marcasite-type OsSb2, using the r²SCAN-relaxed structure
functional: G₀W₀@PBE
theoretical band-gap energy: 0.56 eV
measured: band gap 0.2 eV

rock-salt VN [Fm-3m]
functional: vdW-DF3-opt2
bulk modulus B: 333 GPa
measured: VN (Fm-3m): bulk modulus 267.7 GPa (film, from elastic constants measured by line-focus acoustic microscopy)

RbAg2SbS4 [P3221]
functional: DFT (LDA)
V/N: 24.9 A^3/atom
measured: volume 26.49 Å³/atom (diffraction)

Co2VGa [Fm-3m]
functional: r2SCAN+D3
total magnetic moment per atom: 0.50 Bohr magnetons per atom
measured: saturation moment per atom 0.4825 μB (L2_1 cubic full Heusler, 0 K, vibrating sample magnetometry)

L10 MnPt, using the r²SCAN-relaxed structure
functional: RPA
energy of cohesion: 4.75 eV/atom

cubic Laves phase NbCr2
functional: BEEF-vdW
V/N: 14.0 A^3/atom
measured: volume 14.13 Å³/atom (diffraction)

AuTeI [P21/c]
functional: PBE0
theoretical band-gap energy: 2.26 eV
measured: optical gap 0.9 eV (approximate value, spectral reflectance)

CoSb2O6 [P42/mnm]
functional: revPBE
lattice parameter a: 4.762 Å
lattice parameter c: 9.498 Å
measured: a = 4.654, c = 9.28 Å (trirutile)

Bi2O2Se [I4/mmm]
functional: B3LYP
remark: of the electrons alone, at long wavelengths
real part of the refractive index: 3.21
birefringence Δn: 0.368

K2Si4O9 wadeite
functional: revPBE+D3
lattice parameter a: 6.634 Å
lattice parameter c: 9.596 Å
measured: a = 6.612, c = 9.51 Å (high-pressure phase K2SiSi3O9)

alpha-CsCl
functional: revPBE+D3
remark: of the electrons alone, at long wavelengths
real part of the refractive index: 1.65
birefringence Δn: 0.000
measured: refractive index 1.6418 (at 589 nm)

hexagonal CuS
functional: BLYP
lattice parameter a: 3.886 Å
lattice parameter c: 16.974 Å
measured: a = 3.808, c = 16.463 Å (hexagonal)

GdAs [Fm-3m]
functional: DFT (LDA)
theoretical band-gap energy: 0.00 eV

LaPd2As2 [I4/mmm]
functional: rVV10
V/N: 20.5 A^3/atom

CdI2-type TiTe2
functional: BEEF-vdW
V/N: 28.5 A^3/atom
measured: volume 26.76 Å³/atom (diffraction)

L12 CrPt3 [Pm-3m]
functional: optB88-vdW
total magnetic moment per atom: 0.68 Bohr magnetons per atom
measured: net moment 0.63 μB/atom (from the magnetisation, on an annealed alloy)